Simulation summary

formula  symmetry  case  theory  result  experiment
orthorhombic La₂MgO₄  Cmce  using the MgIn₂O₄ cell parameters  DFT-HSE06  calculated direct band gap 4.465 eV; directionally averaged hole effective mass (harmonic mean) 1.353 mₑ  -
trigonal La₂STeH₂  P3̄m1  under uniaxial strain of +1% in the [11̄00] direction  DD-RSH-CAM  calculated direct band gap 2.593 eV  -
orthorhombic AgLiCs₂Br₂Cl₂  Pmm2  -  DFT-HSE06  calculated direct band gap 4.606 eV; median optical excitation energy 10.32 eV  -
Ba2CoNbO6  Fm-3m  -  MGGAC  calculated direct band gap 2.079 eV  -
Ba2BiCl  R-3m  -  evGW0@r2SCAN  calculated direct band gap 1.900 eV  -
trigonal barium tetragermanate (BaGe₄O₉)  P321  (112̄0) in-plane biaxial strain of +0.8%  HSE03  calculated direct band gap 4.888 eV  -
thortveitite (scandium disilicate)  C2/m  10 GPa  GLLB-SC  calculated direct band gap 8.376 eV  -
monoclinic ordered ScSbSe₁.₅Te₁.₅  Pm  4 GPa  HSEsol  calculated direct band gap 0.641 eV  -
trigonal Bi₂MgO₆  P3̄1m  -  DFT-HSE06  calculated direct band gap 2.078 eV; Hill-averaged shear modulus GH 50.46 GPa; E_Hill 131.1 GPa; elastic tensor component C11 232.5 GPa; elastic tensor component C12 123.8 GPa; elastic tensor component C13 57.91 GPa  Bi2MgO6 (P42/mnm): optical gap 1.61 eV (diffuse reflectance)
Mg2SnSi2O8  C2/m  on the lattice of Mg2SnGe2O8  evGW0@r2SCAN  calculated direct band gap 6.056 eV  -
monoclinic SnMgP₂O₈  C2/m  +1% biaxial strain parallel to (010), zero out-of-plane strain  DFT-HSE06  calculated direct band gap 4.947 eV  -
InYAl2N4  P3m1  +1.5% biaxial strain in the (0001) plane  evGW@r2SCAN  calculated direct band gap 2.644 eV  -
tetragonal AlZn₂LiSe₄  I4̄  -  DFT-r2SCAN  calculated direct band gap 2.585 eV  -
orthorhombic AuYOS  Cmme  -  evGW0@PBEsol  calculated direct band gap 0.835 eV  -
orthorhombic MoV₂O₈  Cmm2  under uniaxial strain of +1.5% in the [100] direction  GW (G0W0@r2SCAN)  calculated direct band gap 2.425 eV  -
monoclinic InCdLiSe₃  Cm  +3% biaxial strain parallel to (010), zero out-of-plane strain  DFT-HSE06  calculated direct band gap 1.854 eV; directionally averaged hole effective mass (harmonic mean) 0.483 mₑ; energy difference ΔE with respect to the unstrained lattice 11.84 meV atom⁻¹; mean in-plane stress (negative in compression) 2.173 GPa  -
monoclinic ordered Cd₀.₈Zn₀.₂S₀.₂Te₀.₂Se₀.₆  C2  +2.4% [010] uniaxial strain, lateral dimensions fixed  DFT-HSE06  calculated direct band gap 1.409 eV  -
monoclinic C₂ZnN₂Te₂  C2/m  0.5 GPa  DFT (LDA)  calculated direct band gap 1.378 eV  -
orthorhombic CH₄N₂Se  Pmc2₁  -  r2SCAN+D3(BJ)  calculated direct band gap 3.216 eV  -
orthorhombic NbTaBa₂O₇  Amm2  -  DFT-PBEsol  calculated direct band gap 2.608 eV  -
cubic yttrium gallium garnet (Y₃Ga₅O₁₂)  Ia3̄d  -  DFT-HSE06  calculated direct band gap 5.359 eV  optical gap 5.5 eV (295 K, absorption onset)
monoclinic In₂Bi₂Sb₂S₉  C2/m  -  HSE06+D3(BJ)  calculated direct band gap 1.206 eV  -
Pb3Mg3SSe5  P3m1  -  DFT-HSE06  calculated direct band gap 1.405 eV  -
trigonal Sn₃TiSSe₇  P3m1  1 GPa  r2SCAN+D3(BJ)  calculated direct band gap 0.488 eV  -